First-principles data

* V5WRu4 [P4/mmm]: PBEsol bulk modulus 272 GPa
* Sr3CaY2O6 [Cm]: HISS density of states within about 0.4 eV of the Fermi level 0.186 states/eV per atom, energy of mixing from Ca2YO3 and Sr2YO3 in the P-3m1 structure 10.49 meV/atom
* ZrTi2Pd5 [Imm2]: PBEsol volume 16 Å³ per atom
* Mn2V3O8 [C2/m], Bi_Mn, sublattice concentration 1/4: PBEsol density of states within about 0.4 eV of the Fermi level 0.501 states/eV per atom, spin polarisation near the Fermi level 58.74 %, net spin moment of the cell 19.87 μB, largest spin moment on one atom 4.064 μB
* Ti5Ge3 [P-31m], Bi_Ge, sublattice concentration 1/18: LDA (remark: doubtful: it includes the strain energy of another functional's geometry) substitution energy 2.1 eV
* Ca4Pd2N [I4/mmm], H_N, sublattice concentration 1/5: optB88-vdW (remark: doubtful: it includes the strain energy of another functional's geometry) substitution energy 1.0 eV
* CrB-type manganese monoboride: LDA magnetic moment 0.9 μB per atom; vs lab value: saturation moment per atom 0.77 μB (10 K, vibrating-sample magnetometry)
* Zr2TiGeO8 [Imm2]: HISS computed smallest direct gap 4.632 eV